{"formula": "tetragonal CsInCl₃", "sg": "I4/m", "case": "geometry from r2SCAN plus rVV10 nonlocal correlation", "xc": "r²SCAN0", "calculated energy band gap [eV]": 3.42, "measured": "optical gap = 3.0 eV (charge-ordered distorted double perovskite, 300 K, optical absorbance)"}
{"formula": "dimorphite (tetraarsenic trisulfide)", "xc": "r²SCAN0", "calculated energy band gap [eV]": 3.90}
{"formula": "magnesium monoxide", "xc": "revTPSS", "cell length a [Å]": 4.226, "measured": "a = 4.21 Å (face-centered cubic, single crystal)"}
{"formula": "monoclinic Ba₂ZnSi₂O₇", "sg": "C2/c", "xc": "revPBE", "remark": "of the electrons alone, at long wavelengths", "index of refraction (n)": 1.76, "linear birefringence": 0.0268}